Calculated properties

Within PBEsol, Lu6SeS12 in R-3 is found to have a V/N of 21.5 Å3/atom.

Nb6Cd3Ag in Amm2 was studied in LDA, where its density of states within about 0.4 eV of the Fermi energy equals 0.664 states/eV per atom.

GdSbO4 in P2/c was studied in r2SCAN, where its elastic Debye temperature θ_D equals 446.5 K.

Sr2AlTaO6 in I4/m was studied in HSE06 (remark: doubtful), where its hole conductivity effective mass (directional harmonic mean) equals 1.106 m_0.

Co4PtAl5 in No. 123 (+2.25% shear strain between [110] and [001]) was studied in HSE06, where its wavenumber of the lowest-lying optical phonon at the Brillouin zone centre (negative if imaginary) equals 53.62 cm⁻¹.

In5GaSe6 in No. 8 was studied in r²SCAN+D3(BJ), where its ΔH_f equals -0.64 eV/atom.

Within r2SCAN, LiAsF6 in Fm-3m is found to have a crystal density of 3.083 g/cm3, a mean distance to the closest neighbouring atom of 1.770 Å, a lattice parameter along the a axis of 7.500 Å and a mean bond length between the As site and its 6 nearest neighbours of 1.734 Å.

Within HSE06, LaBrClI in No. 6 (+1.12% shear strain between [100] and [010]) is found to have a calculated band gap of 3.92 eV.

Within PBEsol, Zn2GeSe4 in I-42m is found to have a calculated band gap of 1.42 eV.

Within PET-OMAD-S (machine-learned potential), C3Si11 in No. 160 is found to have a ΔH_f of 0.25 eV/atom.

Mg4SbAs7 in P1 was studied in MS2, where its ΔH_mix relative to MgSb2 (Pna21) and MgAs2 (Pna21) equals 9.508 meV/atom.

Hf3TiSe8 in C2/m was studied in r2SCAN (remark: doubtful: the gap is so narrow that the bands may be crossed or inverted), where its calculated minimum direct band gap equals 0.019 eV.

Within rVV10, Sn2Pt2S4TeSe3 in Cm is found to have a V/N of 23.9 Å3/atom.

YRu2P2 in No. 139 was studied in rSCAN, where its V/N equals 15.6 Å3/atom.

Within HSEsol, VAu5 in P2/m (+1.5% biaxial strain in the (001) plane) is found to have a net spin moment of 0.00 μB per atom.

Within r2SCAN, Fe2InPb in No. 44 is found to have a ΔH_f of 0.17 eV/atom.

Within AM05, MgScRhSn in No. 216 is found to have a ΔH_f of -0.51 eV/atom.

FeCN2 (iron carbodiimide) in No. 166 was studied in PET-OMat-S (machine-learned potential), where its V/N equals 10.7 Å3/atom. When FeCN2 (P63/mmc) is measured, the volume is 10.87 Å³/atom (293 K, diffraction).

Within WC, Pd3Zn in Pm-3m (-1.5% biaxial strain in the (001) plane) is found to have a V/N of 14.2 Å3/atom.

Within HSE06, InGa2AlSb4 in No. 111 (+2% biaxial strain in the (001) plane) is found to have a lattice parameter along the a axis of 6.369 Å, a cell parameter along the c axis of 6.143 Å, a crystal density of 5.120 g/cm3, a mean distance to the closest neighbouring atom of 2.712 Å, a min. Ga–1NN distance of 2.699 Å and a distance from Ga to its farthest first-shell neighbor of 2.699 Å.

Within HSE06, W3VSi4 in No. 47 is found to have a density of states within about 0.2 eV of the Fermi energy of 0.459 states/eV per atom.

Within LDA, β-BaZrP2O8 is found to have a V/N of 14.4 Å3/atom.

MnCo2Sn in No. 225 (+3% uniaxial strain along [110], other dimensions held) was studied in OFR2, where its net spin moment equals 1.27 μB per atom. In experiments on unstrained MnCo2Sn (Fm-3m), the saturation moment per atom is 1.27 μB (saturation magnetisation).

RuGe2 in No. 58 (on the lattice of PtGe2) was studied in PBEsol, where its wavenumber of the lowest-lying optical phonon at the Brillouin zone centre (negative if imaginary) equals 40.43 cm⁻¹.

SiO2 (silica) in No. 46 was studied in r²SCAN+D3(BJ), where its V/N equals 17.6 Å3/atom. In experiments on SiO2 (P3221), the volume is 12.55 Å³/atom (diffraction).

Within PET-OMat-S (machine-learned potential), TaNbSi2C4 in No. 156 (-4.5% biaxial strain in the (10-10) plane) is found to have an elastic strain energy of 63.00 meV/atom and a ⟨σ_∥⟩ (tension positive) of -18.60 GPa.

ZrPtS3Te in No. 156 was studied in optB88-vdW, where its V/N equals 23.3 Å3/atom.

Within PBEsol, ordered PbS0.75Se0.25 in No. 59 (on the lattice of Hg4S3Se) (remark: without LO-TO splitting) is found to have an ω_max(Γ) of 233 cm⁻¹.

HgSnSeTe in P3m1 was studied in PET-OMat-S (machine-learned potential) (remark: without LO-TO splitting), where its ω_max(Γ) equals 156 cm⁻¹.

BaPtCuZn in No. 160 was studied in AM05, where its calculated band gap equals 0.00 eV.

PbWF6 in No. 149 was studied in PBEsol, where its calculated band gap equals 0.00 eV.

Within SG4, NiSn2 in No. 140 is found to have a density of states within about 0.4 eV of the Fermi energy of 0.456 states/eV per atom.